First-principles data

With r2SCAN+DMFT at 600 K, paramagnetic, we obtain for Ruddlesden-Popper Sr₂NdMn₂O₇ (remark: 4f moments left out; 4f levels left out) an instantaneous local moment by DMFT of 3.138 μB, a lasting local moment by DMFT of 2.92 μB and a paramagnet's gap by DMFT of 0.0 eV.

With DFT (r2SCAN), we obtain for cubic niobium stannide an energy of formation of -0.2 eV per atom. In the lab, NbSn0.3333 (alloy, Pm-3n) shows a formation enthalpy of -21.59 kJ/mol (298 K, Knudsen effusion mass spectrometry at high temperature).

With r2SCAN+U, we obtain for orthorhombic AlTi₂O₅ (Cmc2₁) a calculated least direct gap of 0.85 eV.

Calculations on orthorhombic MgFeCrO₄ (Imma) (start: r²SCAN) with G₀W₀@r2SCAN yield a band gap by G0W0 from r2SCAN of 2.21 eV, a least direct gap within one spin by G0W0 from r2SCAN of 2.21 eV, a splitting of the conduction edge between the spins by G0W0 from r2SCAN of 1.78 eV and a splitting of the valence edge between the spins by G0W0 from r2SCAN of 0.71 eV.

Calculations on Zn2Mn3O8 (P63mc) with r2SCAN+U yield a calculated least direct gap of 1.75 eV.

Calculations on trigonal BaSn₂Cl₆ (P3̄1m) with r2SCAN+rVV10 yield a calculated band gap of 3.2 eV.

With DFT (r2SCAN), we obtain for hexagonal CsMo₃Se₃ (P6₃/m) a density of 5.91 g/cm³, an energy above competing phases of -64 meV/atom and a cohesive energy of 4.47 eV/atom. As measured, it has a density of 6.15 g/cm³ (X-ray density).

Calculations on rhombohedral Fe₅Co₂ (R3̄m) with DFT (r2SCAN) yield a shear modulus of 109 GPa and a Young's modulus of 276 GPa.

Calculations on SrCo2V2O8 (I41cd) with r2SCAN+U yield a bulk modulus of 94 GPa.

With DFT (r2SCAN), we obtain for wurtzite boron monophosphide an electronic permittivity by r2SCAN of 8.68. Measurements on BP (F-43m) find an electronic permittivity of 7.8 (300 K).

Calculations on tetragonal Rb₃Au₂Br (I4/mmm) with DFT (r2SCAN) yield a net moment of 0.0 μB per atom.

Calculations on kotulskite (palladium monotelluride) (P6₃/mmc) with DFT (r2SCAN) yield a shear modulus of 19 GPa and a Young's modulus of 54 GPa.

Calculations on CuAlTeSe (Cc) with r2SCAN+rVV10, quasi-harmonic to first order yield a mean linear thermal expansion at 300 K by r2SCAN of 8.3 10⁻⁶/K, a mean linear thermal expansion from 300 to 1000 K by r2SCAN of 8.9 10⁻⁶/K, a mean Grüneisen parameter at 300 K by r2SCAN of 1.01 and a thermal pressure coefficient at 300 K by r2SCAN of 1.62 MPa/K.

With r2SCAN+rVV10, we obtain for the (111) surface of Cs2MoI6 (Fm-3m) a work function of 5.5 eV.

With DFT (r2SCAN), we obtain for monoclinic LiSrGaN₂ (C2/m) an energy of formation of -0.8 eV per atom.

With the RPA on the spins' coupling (on r2SCAN+U's orbitals), we obtain for monoclinic FeSO₄·4H₂O (P2₁/c) (remark: too small to rank the orders) a lead of parallel spins by the RPA of 0.0 meV per magnetic atom.